Simulation summary

Within HISS, the (100) surface of MgHg2Te3 (Cmc21) (13.7 Å film) is found to have a calculated minimum direct band gap of 2.089 eV. Within HISS, monoclinic Ag2HgGeS3Te (Cm) is found to have a calculated minimum direct band gap of 1.285 eV and a hole effective mass (harmonic mean over directions) of 0.725 m_e. Within HSE06 hybrid DFT, the (100) surface of Ag2GeS3 (Imm2) (5.7 Å film) is found to have a calculated minimum direct band gap of 2.067 eV. Experiment gives bulk Ag2GeS3 (Cmc21) a smallest direct gap of 2.13 eV (powder, UV-vis diffuse reflectance). Within HSE06 hybrid DFT, the (11-20) hexagonal HgP2 surface (P6_3/mmc) (4.9 Å thick) is found to have a calculated minimum direct band gap of 1.431 eV. Within GGA-PBEsol, the (11-20) surface of Mg2Cd3SSe4 (R3m) (8.4 Å film) is found to have a calculated minimum direct band gap of 1.858 eV. Within HSE06 hybrid DFT, ZnGeN2 (I-42d) is found to have a calculated minimum direct band gap of 3.073 eV. In the lab, ZnGeN2 (Pna21) shows a band gap of 3.4 eV (vapor-liquid-solid grown, photoluminescence). A (1 0 0)-oriented surface of tetragonal actinium oxybromide (AcOBr) (P4/nmm) (8.5 Å thick) was studied in HSE12, where its calculated minimum direct band gap equals 5.293 eV. the (0 1 0) monoclinic Ba2SrAl2As4 surface (C2/m) (6.2 Å thick) was studied in HSE12s, where its calculated minimum direct band gap equals 0.739 eV.